DFT results

We ran PET-MAD-S 1.6+D3(BJ) (machine-learned potential) on Sb₂SeTe₂ (space group #8) (remark: without LO-TO splitting) and found that its highest zone-center phonon frequency is 188 cm-1. When Sb2SeTe2 (rhombohedral tetradymite-type, R-3m) is measured, the highest zone-centre phonon is 168 cm⁻¹ (300 K, polarised micro-Raman).
When ordered Zr₀.₅Ti₀.₅Si (space group #26) is calculated with PET-OMat-S (machine-learned potential) (remark: without LO-TO splitting), the highest zone-center phonon frequency is 416 cm-1.
We ran PET-OMat-S (machine-learned potential) on ordered Hf₀.₅Zr₀.₅N (space group #187) (remark: without LO-TO splitting) and found that its highest zone-center phonon frequency is 625 cm-1.
We ran PET-OMAD-S (machine-learned potential) on SnSi₂Ge₃ (space group #44) (remark: without LO-TO splitting) and found that its highest zone-center phonon frequency is 387 cm-1.
We ran MACE-MPA-0 (machine-learned potential) on Ag₂In₃ (space group #164) (remark: without LO-TO splitting) and found that its highest zone-center phonon frequency is 129 cm-1.
We ran PBE on In2GaAl2P5 (space group Cm) (remark: without LO-TO splitting) and found that its highest zone-center phonon frequency is 416 cm-1.
We ran PBE+D3(BJ) on BiSb3Se2Te4 (space group Cm) (remark: without LO-TO splitting) and found that its highest zone-center phonon frequency is 176 cm-1.
When PtPdSi₂ (space group #11) is calculated with PET-OMat-S (machine-learned potential) (remark: without LO-TO splitting), the highest zone-center phonon frequency is 386 cm-1.
We ran PBE+D3(BJ) on InSbSTe₂ (space group #160) (remark: without LO-TO splitting) and found that its highest zone-center phonon frequency is 213 cm-1.
When TiNbRu₄Al₂ (space group #166) is calculated with PBEsol (remark: without LO-TO splitting), the highest zone-center phonon frequency is 323 cm-1.
We ran PET-MAD-S 1.6 (machine-learned potential) on ordered ZnSe₀.₂Te₀.₈ (space group #82) (remark: without LO-TO splitting) and found that its highest zone-center phonon frequency is 203 cm-1.
We ran r2SCAN on Sc₂TiSiO₇ (space group #8) (remark: without LO-TO splitting) and found that its highest zone-center phonon frequency is 1016 cm-1.
We ran PBEsol on W₂MoSi₆ (space group #21) (remark: without LO-TO splitting) and found that its highest zone-center phonon frequency is 423 cm-1.
We ran SevenNet-0 (machine-learned potential) on Al₂NP (space group #156) (remark: without LO-TO splitting) and found that its highest zone-center phonon frequency is 601 cm-1.
When Pt₃Se₄Te₂ (space group #12) is calculated with PBEsol (remark: doubtful: it relaxed to a cell whose proportions differ from the given one's by over 8%; without LO-TO splitting), the highest zone-center phonon frequency is 211 cm-1.
When Sc₅GaN₆ (space group #12) is calculated with PET-MAD-S 1.6+D3(BJ) (machine-learned potential) (remark: without LO-TO splitting), the highest zone-center phonon frequency is 673 cm-1.
When TiVGe₂ (space group #44) is calculated with PBEsol (remark: without LO-TO splitting), the highest zone-center phonon frequency is 339 cm-1.
We ran PET-MAD-S 1.6+D3(BJ) (machine-learned potential) on HfZrTiS₆ (space group #146) (remark: without LO-TO splitting) and found that its highest zone-center phonon frequency is 344 cm-1.
We ran PBEsol on TaMoC₂ (space group #187) (remark: without LO-TO splitting) and found that its highest zone-center phonon frequency is 731 cm-1.
We ran optB88-vdW on SnBiSbTe₄ (space group #160) (remark: without LO-TO splitting) and found that its highest zone-center phonon frequency is 151 cm-1.
We ran PBE on Hf2TaNbC4 (space group P4/mmm) (remark: without LO-TO splitting) and found that its highest zone-center phonon frequency is 657 cm-1.
We ran PET-MAD-S 1.6 (machine-learned potential) on Nb₂WMo₂ (space group #12) (remark: without LO-TO splitting) and found that its highest zone-center phonon frequency is 210 cm-1.
We ran LDA on TiSnS₂Se₂ (space group #10) (remark: without LO-TO splitting) and found that its highest zone-center phonon frequency is 332 cm-1.
We ran EAM (force field) on W6Mo (space group R-3) (remark: without LO-TO splitting) and found that its highest zone-center phonon frequency is 244 cm-1.